As measured, undoped SiO2 (phase not stated) has a band gap of 9.0 eV (indirect).
Task: estimate the HISS result for substitutional Se on the O site (Se_O) (site 1 of 2) in SiO₂ [Ibam] (4.17% Se).
Answer: theoretical largest gap near E_F 6.207 eV and theoretical HOMO-LUMO gap 6.207 eV

Q: What does evGW@r2SCAN give for substitutional Zn on the Mg site (Zn_Mg) in Mg₂CuAlSe₄ [I4̄2m] (1 in 8)?
A: The theoretical largest gap near E_F is 2.618 eV and the theoretical HOMO-LUMO gap is 2.618 eV.

Experiment gives undoped Pb5Ge3O11 (P3) a band gap of 3.2 eV (single crystal, approximate).
Q: What does HSE06 give for substitutional Sb on the Pb site (Sb_Pb) (site 7 of 9) in Pb₅Ge₃O₁₁ [P3] (1 in 15)?
A: The theoretical largest gap near E_F is 2.662 eV, the theoretical HOMO-LUMO gap is 0.561 eV, the M_tot per cell is 1 Bohr magnetons and the largest atomic spin magnetic moment is 0.061 Bohr magnetons.

Task: estimate the r2SCAN result for substitutional Ge on the Ga site (Ge_Ga) (site 1 of 4) in Ga₄Al₃P₃As₄ [R3m] (8.33% Ge).
Answer: theoretical largest gap near E_F 1.113 eV and theoretical HOMO-LUMO gap 0.000 eV

Task: estimate the HSE06 result for substitutional As on the S site (As_S) (site 2 of 2) in ordered Cd₀.₅Hg₀.₅S [Pmc2₁] (1 in 16).
Answer: theoretical largest gap near E_F 0.974 eV and theoretical HOMO-LUMO gap 0.000 eV

Q: What does HSE06 give for RbBeF₃ [P2₁2₁2₁]?
A: The theoretical largest gap near E_F is 8.880 eV and the theoretical HOMO-LUMO gap is 8.880 eV.

Experiment gives Ga0.25Al0.75N (alloy, P63mc) a band gap of 5.2 eV (film, doped, 295 K, photoluminescence).
Q: What does PBEsol give for a neutral H interstitial (Hᵢ) in ordered Ga₀.₂₅Al₀.₇₅N [I4̄2m] (40-atom cell) (remark: doubtful: the cell isn't fully relaxed)?
A: The theoretical largest gap near E_F is 3.209 eV and the theoretical HOMO-LUMO gap is 0.000 eV.

Measurements on MgWO4 (P2/c) find an optical gap of 4.17 eV (at an unstated temperature, by ultraviolet–visible spectroscopy, on a sample made by solid-state reaction).
Q: What does M08-SO give for monoclinic MgWO₄?
A: The theoretical largest gap near E_F is 8.115 eV and the theoretical HOMO-LUMO gap is 8.115 eV.

Task: estimate the PBE0-1/3 result for substitutional Bi on the Sb site (Bi_Sb) (next to 3 Hf and 2 Mo) in HfMoSb₄ [Cm] (1 in 32) (remark: doubtful).
Answer: theoretical largest gap near E_F 1.104 eV and theoretical HOMO-LUMO gap 1.104 eV

Experiment gives undoped CdSiAs2 (chalcopyrite, I-42d) a band gap of 1.55 eV.
Task: estimate the r2SCAN0 result for Fe substituting for Si in chalcopyrite CdSiAs2 [I-42d] (25% Fe).
Answer: theoretical largest gap near E_F 0.701 eV, theoretical HOMO-LUMO gap 0.000 eV, M_tot per cell 4 Bohr magnetons and largest atomic spin magnetic moment 3.778 Bohr magnetons

Q: What does HSE06 give for substitutional Sr on the Rb site (Sr_Rb) in Rb₂NiCl₅ [I4mm] (1 in 8)?
A: The theoretical largest gap near E_F is 1.020 eV, the theoretical HOMO-LUMO gap is 0.290 eV, the M_tot per cell is 5 Bohr magnetons and the largest atomic spin magnetic moment is 1.481 Bohr magnetons.

Task: estimate the RS-DDH result for a neutral Cl interstitial (Clᵢ) in Sn₂F₃Cl [P2₁3] (24-atom cell) (remark: doubtful).
Answer: theoretical largest gap near E_F 2.128 eV